Simulation summary

With GGA-PBE, we obtain for ErZr2NbNi8 (R3m, no. 160) a V/N of 14.0 Å3/atom.
Calculations on rock-salt InN (Fm-3m) (+1.5% shear strain between [110] and [001]) with PET-OMat-S (machine-learned potential) yield an E_strain of 1.124 meV atom⁻¹ and a shear component of the stress tensor of 1.792 GPa.
With GGA-PBE, we obtain for ordered Mg0.5Zn0.5O (Pmn21, no. 31) (+1.5% [001] uniaxial strain) an E_strain of 1.046 meV atom⁻¹ and a σ (uniaxial, tension positive) of 1.974 GPa.
With GGA-PBEsol, we obtain for ordered InP0.75As0.25 (R3m, no. 160) (+1% biaxial strain parallel to (0001)) an E_strain of 2.087 meV atom⁻¹ and a ⟨σ_∥⟩ (tension positive) of 1.284 GPa.
Calculations on CsSrFe4As4 (C2/m, no. 12) with SevenNet-l3i5 (machine-learned potential) yield a lowest ω_opt(Γ) (< 0 if imaginary) of 53.88 cm^-1.
With r2SCAN+rVV10, we obtain for Y3InO (Pm-3m, no. 221) a K_0 of 89 GPa.
Calculations on Cs2PbSnBr6 (P4/mmm, no. 123) with GGA-PBEsol yield a V/N of 41.1 Å3/atom.
Calculations on Ta2Se8I (I422, no. 97) (+1.6% biaxial strain parallel to (001)) with GGA-PBE yield a V/N of 29.0 Å3/atom.
Calculations on Sc5N4P (R-3m, no. 166) (+3% biaxial strain parallel to (11-20)) with GGA-PBE yield a V/N of 13.2 Å3/atom.
When MnCl2 (R-3m) is measured, the formation enthalpy is -481.4 kJ/mol (298 K, quoted from the National Bureau of Standards tables). Calculations on MnCl2 (Fm-3m) with rev-vdW-DF2 (remark: not the ground state) yield an enthalpy of formation of -0.89 eV per atom.
With GGA-PBEsol, we obtain for cubic BaZrO3 (-1.5% biaxial strain parallel to (001)) an E_strain of 8.007 meV atom⁻¹ and a ⟨σ_∥⟩ (tension positive) of -5.855 GPa.
With PBE+U, we obtain for Sr2GdMn3O7 (Pmmm) a maximum spin magnetic moment on a single atom of 6.850 μB.
As measured, Ni0.5Pt0.5 (alloy, Fm-3m) has an ordered moment of 0.28 μB (for Ni, magnetic diffuse neutron scattering). With GGA-PBEsol, we obtain for NiPt (R-3m, no. 166) a D(E) averaged from about 0.2 eV below to about 0.2 eV above E_F of 1.482 states/eV per atom, an average Fermi velocity of 3.336 10⁵ m/s, a spin polarization around the Fermi energy of -63.25 %, a maximum spin magnetic moment on a single atom of 0.758 μB, a ħω_p (directional average) of 7.021 eV and a bare in-plane plasma frequency ω_p,ab of 7.454 eV.
With PBE+U, we obtain for GdFeNi3B (P6/mmm, no. 191) a V/N of 12.8 Å3/atom.
Calculations on PdP2 (C2/c, no. 15) with GGA-PBEsol yield an enthalpy of formation of -0.49 eV per atom.
With GGA-PBE, we obtain for ordered Ga0.5Al1.5O3 (R3, no. 146) a V/N of 9.1 Å3/atom.